First-principles data

Q: What does PBEsol give for tetragonal KMnF₃ (I4/mcm) (remark: not the ground state)?
A: The formation energy is -2.53 eV/atom.

Task: estimate the r²SCAN result for tetragonal TiAu₄ (I4/m).
Answer: volume 17.0 Å³/atom

Q: What does r²SCAN+D3(BJ)-ATM give for monoclinic Sr₂Ga₂Ge (C2/m)?
A: The calculated band gap is 0.00 eV.

Task: estimate the HISS+SOC result for orthorhombic MgTe₂(010) (Pnnm) (film 10.6 angstroms in thickness).
Answer: ionization energy 5.36 eV

Q: What does LDA give for As substituting for Se (site 4 of 4) in Mo3ReSe8 (Imm2) (1 in 16)?
A: The density of states within about 0.4 eV of the Fermi level is 0.221 states/eV per atom.

Q: What does HSE06+D3 give for an ultrathin sheet of rhombohedral BaBi₂O₄ (R-3m) (layer count 2)?
A: The calculated band gap is 3.31 eV.

Q: What does r²SCAN give for a neutral Te-on-Cd antisite (site 2 of 4) in Cd4Zn3S5Te2 (R3m) (42-atom cell, from the pure elements)?
A: The formation energy is 3.23 eV.

Task: estimate the PBEsol result for tetragonal ErMn₂Ge₂(100) (I4/mmm) (film 3.9 angstroms in thickness).
Answer: net magnetic moment 1.72 μB/atom

Q: What does HSE06 give for neutral antisite magnesium on the yttrium sublattice (6-fold site) in orthorhombic MgY₂O₄ (Imma) (28 atoms/cell)?
A: The calculated widest gap near the Fermi level is 4.665 eV, the calculated gap between filled and empty levels is 0.000 eV, the net spin moment of the cell is 1 μB and the largest spin moment on one atom is 0.252 μB.

Task: estimate the LDA result for monoclinic ordered HgSe₀.₆Te₀.₄ (Cm).
Answer: calculated gap between filled and empty levels 0.000 eV

Q: What does HSE06 give for a neutral rhodium vacancy defect (4-fold site) in tetragonal Sc₂VRh₅B₂ (P4/mbm) (pure-element reservoirs, 40-atom supercell) (remark: doubtful: it includes the strain energy of another functional's geometry)?
A: The formation energy is 3.72 eV.

Experiment gives WAlO4 (C2/m) a volume of 9.78 Å³/atom (diffraction).
Q: What does r²SCAN give for WAlO4 (P-3m1)?
A: The volume is 15.4 Å³/atom.

Task: estimate the r²SCAN result for a hafnium-on-tungsten substitution in trigonal TaWMo₃N₅ (P3m1) (1 out of 4).
Answer: density of states within about 0.4 eV of the Fermi level 0.437 states/eV per atom

Q: What does rVV10+U+SOC give for triclinic Cd₂CuP₂O₈ (P-1)?
A: The largest spin moment on one atom is 0.721 μB and the largest orbital moment on one atom, in size is 0.098 μB.

Task: estimate the r²SCAN+D3(BJ)-ATM result for a neutral francium vacancy defect (next to 6 Br) in cubic ordered FrCl₀.₂₅Br₀.₇₅ (Pm-3m) (32 atoms/cell).
Answer: net spin moment of the cell 1 μB and largest spin moment on one atom 0.135 μB

Q: What does PBEsol give for trigonal PtNi₂Cu₃ (P3m1)?
A: The density of states within about 0.2 eV of the Fermi level is 0.927 states/eV per atom, the spin polarisation near the Fermi level is -36.78 %, the shear modulus (Hill average) is 85.12 GPa, the Young's modulus (Hill average) is 224.4 GPa, the elastic constant C11 is 361.2 GPa and the elastic constant C12 is 147.1 GPa.

Q: What does HSE06 give for a neutral Si vacancy (site 6 of 6) in SnSi3C2Ge2 (P3m1) (48-atom cell)?
A: The density of states within about 0.4 eV of the Fermi level is 0.094 states/eV per atom.

Q: What does HSE06 give for a selenium-on-oxygen substitution in corundum-type Ga₂O₃ (1 out of 24)?
A: The lattice constant a is 5.054 Å, the lattice constant c is 13.70 Å, the mean distance from the doped site to its 4 nearest neighbours is 2.291 Å and the change in volume per atom is 4.957 %.

Task: estimate the PBEsol result for a gadolinium-on-titanium substitution (site 2 of 2) in Ni3Ti-type TiPd₃ (1 out of 12).
Answer: lattice constant a 5.498 Å, lattice constant c 8.954 Å, mean distance from the doped site to its 12 nearest neighbours 2.825 Å and change in volume per atom 1.317 %

Task: estimate the HSE06 result for triclinic Na₂Li₄W₃O₁₂ (P-1).
Answer: calculated band gap 6.69 eV

Task: estimate the HSE06 result for the (110) surface of Zr2CrZn (P4/mmm) (11.5 Å film).
Answer: work function 4.14 eV

Q: What does PET-OMat-S (machine-learned potential) give for an iron-on-cobalt substitution in rhombohedral Nb₃Mo₃CoAl (R3) (1 out of 4)?
A: The substitution energy is 0.08 eV.

Task: estimate the mBEEF result for tetragonal TiIr₂In(110) (P4/mmm) (film 10.5 angstroms in thickness).
Answer: work function 4.70 eV

Q: What does r²SCAN give for an ultrathin sheet of orthorhombic ordered Ge₀.₄Si₀.₆C (Imm2) (layer count 2) (remark: doubtful)?
A: The work function is 4.63 eV.

Task: estimate the r²SCAN+SOC result for tetragonal ordered Hf₀.₅Zr₂.₅Ru₂(110) (P4/mmm) (film 4.6 angstroms in thickness).
Answer: work function 3.89 eV

Task: estimate the SevenNet-0 (machine-learned potential) result for tetragonal ordered Mg₀.₄Zn₀.₆S(100) (I-4m2) (film 5.8 angstroms in thickness).
Answer: surface energy 0.56 J/m2

Measurements on bulk Al2O3 (R-3c) find a band gap of 8.8 eV.
Q: What does HSEsol give for the (010) surface of Al2O3 (C2/c) (11.5 Å film)?
A: The calculated smallest direct gap is 5.280 eV.

Task: estimate the PBEsol result for a neutral scandium vacancy defect in a sheet of ScTe₃ (32 atoms/cell) (remark: doubtful).
Answer: work function 4.83 eV

Q: What does PBEsol give for Ni substituting for Al (site 3 of 4) in CaY3Al8 (R3m) (1 in 32)?
A: The substitution energy is 0.01 eV.

Q: What does r²SCAN give for an arsenic-on-cadmium substitution in rocksalt CdSe (1 out of 16) (remark: doubtful)?
A: The substitution energy is 1.54 eV.

Task: estimate the BEEF-vdW result for orthorhombic MgHf₃N(110) (Cmcm) (film 6.3 angstroms in thickness) (remark: doubtful: it includes the strain energy of another functional's geometry).
Answer: surface energy 2.10 J/m2

Q: What does HSEsol give for ScPt5As (P4/mmm)?
A: The calculated band gap is 0.00 eV.